First-principles data

Q: What does PBEsol give for Sc4InGaN6 (C2/m)?
A: The static relative permittivity is 52.5.

Task: estimate the CHGNet 0.3.0 (machine-learned potential) result for Cu3Au-type VIr3.
Answer: frequency of the lowest Γ-point optical mode (negative values denote imaginary frequencies) 56.76 cm-1

Q: What does Stillinger-Weber (force field) give for Hg4SSeTe2 (I-42m) (uniaxially strained by -1.2% along [110])?
A: The strain-induced change in total energy is 0.572 meV atom⁻¹ and the axial stress under uniaxial loading (tensile positive) is -0.491 GPa.

Task: estimate the PBEsol result for Ca2Cu2SiGe (P-6m2).
Answer: electronic density of states near the Fermi level (within about 0.2 eV) 0.804 states/eV per atom

Task: estimate the r2SCAN result for Zr3N2S (P63/mmc).
Answer: atomic volume 13.8 Å^3/atom

Task: estimate the LDA result for Mg2CuInS4 (I-42m).
Answer: electron effective mass 0.18 mₑ

Task: estimate the HSE06 result for CoPtSi4 (R-3m).
Answer: frequency of the lowest Γ-point optical mode (negative values denote imaginary frequencies) 88.76 cm-1

Task: estimate the r2SCANh+SOC result for CaMg2ZnBi2N6 (P1).
Answer: ΔH_mix relative to CaMg3Bi2N6 (P1) and CaZn3Bi2N6 (P1) 3.980 meV atom⁻¹

Q: What does LDA give for LaGeAl (P-6m2)?
A: The enthalpy of formation is -0.74 eV per atom.

Q: What does HSE06 give for Pd4InGaAl4 (C2/m) ([001] axis strained by -3%, remaining dimensions unchanged)?
A: The calculated bandgap is 0.00 eV.

Q: What does mBEEF give for Cu7In (Fm-3m)?
A: The electronic density of states near the Fermi level (within about 0.2 eV) is 0.225 states/eV per atom.

Task: estimate the PET-OMAD-S (machine-learned potential) result for CuGa3Sb2Te2 (P-4m2).
Answer: second-order elastic constant C44 33.12 GPa, ν_H 0.292, longitudinal sound speed in the polycrystalline material 3.810 km/s, isotropic aggregate V_S 2.063 km/s and θ_D^el 226.5 K

Q: What does r2SCAN give for Ba4N2HBr (R-3m) ((0001) biaxial strain, ε = -0.75%)?
A: The cell length a is 4.046 angstrom, the c is 44.68 angstrom, the crystal density is 5.177 g cm⁻³, the ⟨d_NN⟩ is 2.886 angstrom, the shortest center-to-vertex distance in the Br coordination polyhedron is 3.445 angstrom and the longest Br bond length in the first coordination shell is 3.445 angstrom.

Task: estimate the AM05 result for Cs2Pb2I3Cl2Br (Amm2).
Answer: atomic volume 42.8 Å^3/atom

Q: What does rev-vdW-DF2 give for Rb2Ag2ThS4 (C2/m) (remark: doubtful: it includes the strain energy of another functional's geometry)?
A: The enthalpy of formation is -1.30 eV per atom.

Task: estimate the r2SCAN result for Sc5Ru (C2/m).
Answer: atomic volume 22.2 Å^3/atom

Task: estimate the PBEsol+U result for BaFeTeO6 (P312).
Answer: magnetic moment per atom 0.44 μB per atom

Q: What does HSE06 give for NaBe4P3 (R-3m) (on the lattice of NaBe4As3)?
A: The calculated minimum vertical band gap is 2.640 eV.

Task: estimate the HSE06 result for BaO3 (Aea2).
Answer: calculated bandgap 4.32 eV

Q: What does DSH give for ordered Rb0.8K0.2H (R-3m)?
A: The calculated minimum vertical band gap is 5.864 eV.

Task: estimate the r2SCAN result for Cd4SnSe5 (I4/mmm) (uniaxially strained by -1% along [110]).
Answer: atomic volume 23.7 Å^3/atom

Q: What does HISS give for SrRuP (P4/nmm)?
A: The calculated bandgap is 0.00 eV.

Q: What does r2SCAN give for ordered Mg0.2Zn0.8S (R3m) (same cell size and shape as MgCd4S5)?
A: The ⟨d_NN⟩ is 2.496 angstrom and the average nearest-neighbor distance at the 4-coordinate Zn site is 2.512 angstrom.

Q: What does HSE06 give for Mg2Bi2S4IBr (Cm)?
A: The electron effective mass is 0.39 mₑ.

Q: What does vdW-DF-cx give for BaAu2ZnGa (I-4m2) (remark: without LO-TO splitting)?
A: The highest optical phonon frequency at Γ is 177 cm-1.

Task: estimate the LDA result for GeSeSO8 (Cm).
Answer: electron effective mass 0.72 mₑ

Task: estimate the PBEsol result for hafnium nitride bromide (HfNBr) (P4/nmm).
Answer: atomic volume 19.4 Å^3/atom
When HfNBr (Pmmn) is measured, the volume is 21.12 Å³/atom (diffraction).

Task: estimate the r2SCAN+D3(BJ)-ATM result for Li3H3I2ClBr3 (Cm) ((001) biaxial strain, ε = +1%).
Answer: mean high-frequency relative permittivity 2.784 and zero-frequency electronic refractive index (directional average) 1.669

Task: estimate the PBEsol result for VRh2Ga (Fm-3m).
Answer: atomic volume 13.5 Å^3/atom

Q: What does MS-B86bl give for Sr2AgAuPSb (Cm) (remark: doubtful: it includes the strain energy of another functional's geometry)?
A: The ΔH_mix relative to Sr2Ag2PSb (P-6m2) and Sr2Au2PSb (P-6m2) is 3.097 meV atom⁻¹.

Task: estimate the HISS result for Sn6SiO8 (F-43m).
Answer: bulk modulus K 46 GPa

Task: estimate the r2SCAN+SOC result for TiV3Ru4 (Im-3m) (remark: doubtful: the cells may be in different spin or electronic states, so their differences needn't come from the stated change).
Answer: electronic density of states near the Fermi level (within about 0.4 eV) 0.937 states/eV per atom